Simulation summary

## chalcopyrite MgN2Si (I-42d), (110) facet, 8.1 Å film
DFT-PBEsol results
ionization energy: 5.3 eV

## thortveitite-type Ge2In2O7, (110) facet, 10.6 Å film
HSE06@PBE results
ionization energy: 8.8 eV

## In4STe3, atomically thin sheet
PBE0@PBE results
remark: doubtful
ionization energy: 6.2 eV

## tetragonal BaO2 (I4/mmm), (001) facet, 13.7 Å film
DFT-PBEsol results
ionization energy: 4.4 eV

## zinc-blende AlP (F-43m), (110) surface, 3.9 Å film
DFT-PBEsol results
ionization energy: 6.1 eV

## WMoS4, neutral W-on-Mo antisite in a sheet, 36-atom cell
DFT-PBE results
ionization energy: 5.8 eV

## Al2NP (P3m1), (11-20) facet, 10.5 Å film
DFT-PBEsol results
ionization energy: 5.0 eV

## La4O9Y2 (C2/m), (100) facet, 13.5 Å film
DFT (r2SCAN) results
ionization energy: 3.9 eV

## O4TiZr (I-4m2), (100) facet, 3.9 Å film
LDA+U results
ionization energy: 7.3 eV

## HfTiO4 (I-4m2), (100) surface, 3.9 Å film
hybrid DFT (HSE06) results
ionization energy: 8.3 eV

## Hf2SSe3 (Pm), atomically thin sheet, 2 layers
rev-vdW-DF2 results
ionization energy: 5.8 eV

## vacancy-ordered double perovskite Cs2I6Te, (111) facet, 20.1 Å film
DFT (LDA) results
ionization energy: 5.9 eV

## SSeSn2 (Pmc21), atomically thin sheet, 3 layers
LDA+SOC results
remark: doubtful
ionization energy: 4.7 eV

## rocksalt SeSn, (001) facet, 12.1 Å film
hybrid DFT (HSE06) results
ionization energy: 4.4 eV
observed: SeSn (orthorhombic (GeS-type, Pnma)): ionisation energy 4.92 eV ((100) face, XPS secondary cut-off)

## orthorhombic GeSe, atomically thin sheet, 4 layers
DFT (r2SCAN) results
ionization energy: 4.7 eV
observed: GeSe (orthorhombic (GeS-type, Pnma)): ionisation energy 5.47 eV (photoemission)

## thortveitite-type As2Cd2O7, (110) facet, 16.7 Å film
DFT-PBEsol results
ionization energy: 7.3 eV

## 2H-Te2W, atomically thin sheet, 4 layers
DFT (r2SCAN) results
ionization energy: 4.7 eV

## O2Si, (0001)-oriented slab, about 9 Å thick
revTPSS results
ionization energy: 8.4 eV

## IrNa4O4 (I4/m), (001) facet, 4.8 Å film
DFT (r2SCAN) results
ionization energy: 3.9 eV

## rhombohedral MoSe2, atomically thin sheet, 2 layers
rVV10 results
remark: doubtful
ionization energy: 5.3 eV

## Hf2S6Zr (P-31m), atomically thin sheet, 2 layers
DFT (LDA) results
ionization energy: 6.5 eV

## BaBrPYb (R3m), (11-20) facet, 6.7 Å film
DFT-PBE results
remark: 4f levels left out
ionization energy: 3.1 eV

## CsCl-type ITl, (110) facet, 14.9 Å film
HSE06@PBE results
ionization energy: 6.0 eV
observed: ITl (Cmcm): ionisation energy 5.6 eV (p-type)

## 3R-MoS2 (R3m), sheet, 1 layer
DFT (r2SCAN) results
ionization energy: 6.1 eV
observed: MoS2 (2H monolayer, P63/mmc): ionisation energy 6.02 eV (monolayer, UPS)